How well do first-principles methods describe C26H18N4 (P-1)?

### Volume
| source | value | notes |
|---|---|---|
| r2SCAN+rVV10 | 9.61 Å³/atom | calculated |
| expt. | 10.28 Å³/atom | 299 K, diffraction |